DFT results

- SrSiO3 (P-1): G0W0 with spin-orbit coupling calculated bandgap energy 7.6 eV
- half-Heusler SnAuMg: r²SCAN+rVV10 calculated bandgap energy 0.0 eV
- Al₂Zn₃Y₃ (Cmcm): DFT (r2SCAN) calculated bandgap energy 0.0 eV
- CoY₃O₆ (R-3): hybrid DFT (HSE06) calculated bandgap energy 4.5 eV
- CdHgMg₂S₄ (I-42m): G0W0 with spin-orbit coupling calculated bandgap energy 3.1 eV
- ErPaO4 (P4/mmm): hybrid DFT (HSE06) (remark: 4f levels left out) calculated bandgap energy 4.1 eV
- In₂CdGeSb₄ (I-42m): HSE06+D3 calculated bandgap energy 0.5 eV
- Cu₂SrSb₂ (P4/nmm): HSE06 with spin-orbit coupling calculated bandgap energy 0.0 eV; vs expt.: band gap 0 eV (a metal, no gap)
- CrInSr₃O₆ (R-3c): DFT (r2SCAN) calculated bandgap energy 2.2 eV
- KP₃O₈ (Pnma): hybrid DFT (HSE06) calculated bandgap energy 7.1 eV
- V₈Mg₇CaO₁₆ (P-1): hybrid DFT (HSE06) calculated bandgap energy 3.1 eV
- ZrMoN2 (P-6m2): DFT (r2SCAN) calculated bandgap energy 0.0 eV
- Ga₃Fe₂Mn (Cmmm), spin polarisation off: DFT (r2SCAN) calculated bandgap energy 0.0 eV
- Ti2TaTl (P4/mmm), no spin: DFT (r2SCAN) calculated bandgap energy 0.0 eV
- Hg₃TeS₂ (C2): DFT (r2SCAN) calculated bandgap energy 1.3 eV
- AgTbSe₂ (I4₁md): hybrid DFT (HSE06) (remark: 4f levels left out) calculated bandgap energy 1.4 eV
- Mo₈CdCa₇Ba₈F₅₆ (P1): r²SCAN+U calculated bandgap energy 4.2 eV
- Pd₃LaSi₂ (C2/m): DFT (r2SCAN) calculated bandgap energy 0.0 eV
- Cd₂Cs₂Te₂S (C2/m): DD-r²SCANH with spin-orbit coupling calculated bandgap energy 3.0 eV
- Mg₇Ba₆F₂₆ (Immm): DD-r²SCANH with spin-orbit coupling calculated bandgap energy 12.6 eV
- TiSeCl (P2₁/m): HSE06+D3 calculated bandgap energy 1.2 eV
- Y₁₅SmO₂₄ (C2): DD-r²SCANH (remark: 4f levels left out) calculated bandgap energy 6.8 eV
- Sn₄TiCa₇Se₁₆ (C2/m): DFT (r2SCAN) calculated bandgap energy 0.1 eV
- FeVB (Pnma): DFT (r2SCAN) calculated bandgap energy 0.0 eV